Q: What does DFT (LDA) give for trigonal tin dioxide [P3221, no. 154]?
A: The average volume per atom is 14.8 A^3/atom.
Measurements on SnO2 (P42/mnm) find a volume of 11.91 Å³/atom (diffraction).

Q: What does DFT-PBEsol give for trigonal magnesium fluoride [P3121, no. 152]?
A: The average volume per atom is 21.9 A^3/atom.
In experiments on MgF2 (P42/mnm), the volume is 10.88 Å³/atom (diffraction).

Q: What does PET-OMat-S (machine-learned potential) give for HfTa2Nb2N5 [R3m]?
A: The average volume per atom is 11.1 A^3/atom.

Task: estimate the DFT-PBEsol result for TiV2NbO8 [Pm] (+2% biaxial strain in the (010) plane).
Answer: average volume per atom 17.2 A^3/atom

Task: estimate the DFT-PBEsol result for tetragonal LaYAl2O6 [P4/mmm, no. 123] (+0.8% uniaxial strain along [001]).
Answer: average volume per atom 10.4 A^3/atom

Q: What does DFT (LDA) give for hexagonal SiGe [P-6m2, no. 187] (+0.8% biaxial strain in the (10-10) plane)?
A: The average volume per atom is 20.9 A^3/atom.

Task: estimate the MACE-MPA-0 (machine-learned potential) result for Li4CuCoO4 [P2/m].
Answer: average volume per atom 9.7 A^3/atom

Task: estimate the rev-vdW-DF2 result for rhombohedral Si7C6Ge [R3m, no. 160] (at 8 GPa).
Answer: average volume per atom 11.2 A^3/atom

Task: estimate the PET-OMat-S (machine-learned potential) result for 51R-silicon carbide [R3m, no. 160] (-0.8% biaxial strain in the (0001) plane).
Answer: average volume per atom 10.3 A^3/atom
Experiment gives unstrained SiC (51-layer polytype, R3m) a volume of 10.34 Å³/atom (diffraction).

Q: What does DFT-PBE give for monoclinic CuSn2CdO4 [Pm, no. 6]?
A: The average volume per atom is 18.7 A^3/atom.

Task: estimate the DFT-PBE result for tetragonal PbCdS2 [I4/mcm, no. 140] (at 4.5 GPa).
Answer: average volume per atom 21.6 A^3/atom

Q: What does PET-OMat-S (machine-learned potential) give for Ni4Si3Ge [Pm] (-2.25% biaxial strain in the (001) plane)?
A: The average volume per atom is 12.3 A^3/atom.

Q: What does PBE+D3(BJ) give for trigonal Mo2SSe3 [P-3m1, no. 164] (P-3m1 order with 20% unlike pairs)?
A: The average volume per atom is 19.1 A^3/atom.

Task: estimate the PET-OMat-S (machine-learned potential) result for monoclinic Ti3SiO8 [C2/m, no. 12] (-0.8% biaxial strain in the (001) plane).
Answer: average volume per atom 9.9 A^3/atom

Q: What does AM05 give for hexagonal InBiS2 [P-6m2, no. 187] (at 6 GPa)?
A: The average volume per atom is 24.0 A^3/atom.

Q: What does DFT-PBE give for rutile TiO2 [P42/mnm] (at 6 GPa)?
A: The average volume per atom is 10.4 A^3/atom.
Experimentally, TiO2 (P42/mnm) at ambient pressure has a volume of 10.41 Å³/atom (diffraction).